Calculated properties

When Mg2GeSiO6 (space group R3) is calculated with rigid-ion Morse (force field), the C44 is 63.83 GPa, the Poisson's ratio (Voigt–Reuss–Hill average) is 0.302, the speed of sound (longitudinal, polycrystalline) is 8.564 km s⁻¹, the S-wave velocity of the polycrystalline material is 4.559 km s⁻¹ and the elastic Debye temperature θ_D is 714.0 K.
When rhombohedral CuFe2Ni (space group R-3m) is calculated with SevenNet-0 (machine-learned potential), the C44 is 36.23 GPa, the Poisson's ratio (Voigt–Reuss–Hill average) is 0.324, the speed of sound (longitudinal, polycrystalline) is 5.277 km s⁻¹, the S-wave velocity of the polycrystalline material is 2.695 km s⁻¹ and the elastic Debye temperature θ_D is 401.4 K.
We ran PET-OMat-S (machine-learned potential) on wurtzite HgTe (space group P63mc) (on the lattice of CdTe) and found that its C44 is 10.45 GPa, its Poisson's ratio (Voigt–Reuss–Hill average) is 0.331, its speed of sound (longitudinal, polycrystalline) is 2.559 km s⁻¹, its S-wave velocity of the polycrystalline material is 1.287 km s⁻¹ and its elastic Debye temperature θ_D is 129.7 K. As measured, unstrained HgTe (F-43m) has a Poisson's ratio of 0.344 (isotropic average of measured elastic constants) and a longitudinal speed of sound of 2.76 km/s (298 K). As measured, unstrained HgTe (sphalerite, F-43m) has a Debye temperature of 141 K.
When trigonal CGeSn2 (space group P3m1) is calculated with SevenNet-l3i5 (machine-learned potential), the C44 is 17.83 GPa, the Poisson's ratio (Voigt–Reuss–Hill average) is 0.366, the calculated Vickers hardness (empirical relation) is 3.131 GPa, the speed of sound (longitudinal, polycrystalline) is 4.096 km s⁻¹, the S-wave velocity of the polycrystalline material is 1.881 km s⁻¹ and the elastic Debye temperature θ_D is 222.5 K.
When hexagonal GeNiPd (space group P6_3/mmc) is calculated with SevenNet-l3i5 (machine-learned potential), the C44 is 30.10 GPa.
We ran PET-OMat-S (machine-learned potential) on LaMnPb2 (space group I4/mmm) (remark: not the ground state) and found that its C44 is 24.54 GPa, its Poisson's ratio (Voigt–Reuss–Hill average) is 0.280, its speed of sound (longitudinal, polycrystalline) is 2.949 km s⁻¹, its S-wave velocity of the polycrystalline material is 1.630 km s⁻¹ and its elastic Debye temperature θ_D is 178.6 K.
We ran MACE-MPA-0 (machine-learned potential) on tetragonal AsB2Sb (space group P-4m2) and found that its C44 is 72.74 GPa, its Poisson's ratio (Voigt–Reuss–Hill average) is 0.310, its calculated Vickers hardness (empirical relation) is 8.468 GPa, its speed of sound (longitudinal, polycrystalline) is 6.001 km s⁻¹, its S-wave velocity of the polycrystalline material is 3.147 km s⁻¹ and its elastic Debye temperature θ_D is 415.9 K.
When Ni (space group Fm-3m) is calculated with DFT-PBEsol, the C44 is 145.8 GPa, the maximum local spin moment is 0.644 μ_B, the Poisson's ratio (Voigt–Reuss–Hill average) is 0.300, the speed of sound (longitudinal, polycrystalline) is 6.228 km s⁻¹, the S-wave velocity of the polycrystalline material is 3.332 km s⁻¹ and the elastic Debye temperature θ_D is 507.9 K. Measurements on Ni (Fm-3m) find a C44 of 124.2 GPa (fcc), an ordered moment of 0.6 μB (fcc, for Ni, 0 K, neutron diffraction), a Poisson's ratio of 0.31 (polycrystal, 295 K), a longitudinal speed of sound of 5.79 km/s, a transverse speed of sound of 2990 m/s (polycrystal, unmagnetized) and a Debye temperature of 375 K (fcc).
When tetragonal Cl5Cs3Mg (space group I4/mcm) is calculated with SevenNet-l3i5+D3(BJ) (machine-learned potential), the C44 is 9.81 GPa, the Poisson's ratio (Voigt–Reuss–Hill average) is 0.265, the speed of sound (longitudinal, polycrystalline) is 2.701 km s⁻¹, the S-wave velocity of the polycrystalline material is 1.528 km s⁻¹ and the elastic Debye temperature θ_D is 155.0 K.
We ran DFT (r2SCAN) on tetragonal SiSn3 (space group P-4m2) and found that its C44 is 38.87 GPa, its Poisson's ratio (Voigt–Reuss–Hill average) is 0.246, its calculated Vickers hardness (empirical relation) is 4.758 GPa, its speed of sound (longitudinal, polycrystalline) is 4.269 km s⁻¹, its S-wave velocity of the polycrystalline material is 2.477 km s⁻¹ and its elastic Debye temperature θ_D is 260.4 K.
When CdCr2Te4 (space group Fd-3m) is calculated with DFT-PBEsol, the C44 is 23.87 GPa and the maximum local spin moment is 2.938 μ_B.
We ran MACE-MPA-0 (machine-learned potential) on GaInAsSb (space group R3m) and found that its C44 is 19.08 GPa, its Poisson's ratio (Voigt–Reuss–Hill average) is 0.297, its calculated Vickers hardness (empirical relation) is 3.364 GPa, its speed of sound (longitudinal, polycrystalline) is 3.810 km s⁻¹, its S-wave velocity of the polycrystalline material is 2.046 km s⁻¹ and its elastic Debye temperature θ_D is 219.5 K.
When tetragonal GeSiSn2 (space group P-4m2) is calculated with DFT-PBEsol, the C44 is 42.62 GPa, the Poisson's ratio (Voigt–Reuss–Hill average) is 0.248, the calculated Vickers hardness (empirical relation) is 5.149 GPa, the speed of sound (longitudinal, polycrystalline) is 4.485 km s⁻¹, the S-wave velocity of the polycrystalline material is 2.595 km s⁻¹ and the elastic Debye temperature θ_D is 283.4 K.
When rhombohedral Ga3In4Sb7 (space group R3m) is calculated with PET-OMat-S (machine-learned potential), the C44 is 17.56 GPa, the Poisson's ratio (Voigt–Reuss–Hill average) is 0.277, the calculated Vickers hardness (empirical relation) is 2.985 GPa, the speed of sound (longitudinal, polycrystalline) is 3.462 km s⁻¹, the S-wave velocity of the polycrystalline material is 1.924 km s⁻¹ and the elastic Debye temperature θ_D is 197.3 K.
When rhombohedral AlGa2InSb4 (space group R3m) is calculated with SevenNet-0 (machine-learned potential), the C44 is 13.67 GPa, the Poisson's ratio (Voigt–Reuss–Hill average) is 0.344, the calculated Vickers hardness (empirical relation) is 2.161 GPa, the speed of sound (longitudinal, polycrystalline) is 3.455 km s⁻¹, the S-wave velocity of the polycrystalline material is 1.687 km s⁻¹ and the elastic Debye temperature θ_D is 178.2 K.
We ran PET-OMat-S (machine-learned potential) on trigonal Al2NP (space group P3m1) and found that its C44 is 53.67 GPa, its Poisson's ratio (Voigt–Reuss–Hill average) is 0.274, its calculated Vickers hardness (empirical relation) is 9.060 GPa, its speed of sound (longitudinal, polycrystalline) is 8.452 km s⁻¹, its S-wave velocity of the polycrystalline material is 4.719 km s⁻¹ and its elastic Debye temperature θ_D is 630.8 K.